Benchmark for C24H20BCs (I-42m)

Volume: measured: 11.66 Å³/atom (295 K, diffraction); 11.29 Å³/atom (100 K, diffraction) | calculated: r2SCAN+rVV10 10.98 Å³/atom